Formula & Symmetry & System & Theory & Cell volume per atom [Å³/atom] & measured \\
\hline
L10 CoPt & - & +1.5% biaxial strain parallel to (001) & DFT (LDA) & 12.8 & unstrained CoPt (P4/mmm): volume 13.34 Å³/atom (diffraction) \\
As1 In1 S1 & C2/m, no. 12 & - & r2SCAN+D3(BJ) & 26.4 & - \\
Ca1 Mo1 O5 Sr1 & P1, no. 1 & - & DFT (PBEsol) & 15.9 & - \\
Hg2 P4 Sr3 & C2/m, no. 12 & +2% biaxial strain parallel to (010) & DFT (PBEsol) & 24.6 & - \\